DFT results

At the DFT (r2SCAN) level, WMo2Pt in Ama2 (on the lattice of TiMo2Pt) shows a mean nearest-neighbour (NN) spacing of 2.566 angstrom and a mean distance d_avg of the 14 nearest atoms from the W site of 2.901 angstrom.
At the DFT (PBEsol) level, In2CuSbSe2 in I-4m2, No. 119 shows a lowest q = 0 optical phonon frequency ν_opt (minus sign if imaginary) of 32.69 1/cm.
At the GFN1-xTB (tight binding) level, In5AlP4As2 in P3m1 shows an average volume per atom of 27 Å3/atom.
At the hybrid DFT (HSE06) level, La2Ba2O5 in C2/m, No. 12 shows a m_e* of 0.76 mₑ.
According to DFT (PBEsol), TiScBa2O6 in Fm-3m, No. 225 (using the Ba2ScSnO6 cell parameters) has a D(E) averaged from about 0.2 eV below to about 0.2 eV above E_F of 0.675 states/eV per atom.
According to hybrid DFT (HSE06), CdK2BrCl3 in Cm, No. 8 has an average volume per atom of 30 Å3/atom.
According to MACE-MPA-0 (machine-learned potential), W2V in I4/mmm, No. 139 (sheared by +3% between the [001] and [110] axes) has a lowest q = 0 optical phonon frequency ν_opt (minus sign if imaginary) of 154.8 1/cm.
According to SG4, pyrite-type PbO2 in Pa-3 has an average volume per atom of 13 Å3/atom. In experiments on PbO2 (P42/mnm), the volume is 13.88 Å³/atom (diffraction).
At the DFT-LDA level, Mn6N in P-31m, No. 162 shows an average volume per atom of 10 Å3/atom.
At the DFT (PBEsol) level, AlCu3 in P4/mmm shows an average volume per atom of 12 Å3/atom.
According to DFT (PBEsol), Mo4C in I41/amd, No. 141 has a formation enthalpy of 0.2 eV per atom.
At the DFT (PBEsol) level, Cs2NaTa3O9 in P-3m1 shows a m_e* of 0.43 mₑ.